compound  symmetry  method  volume [Å³/atom]  observed
beta-Cu2HgI4  #121  r2SCAN+D4  32.6  volume = 32.45 Å³/atom (diffraction)
rhombohedral Br3InRb  #148  r2SCAN+rVV10  35.6  -
trigonal GaI2Y2  #164  r2SCAN+rVV10  31.9  -
hexagonal Cu2LiSn  #194  r²SCAN  15.0  -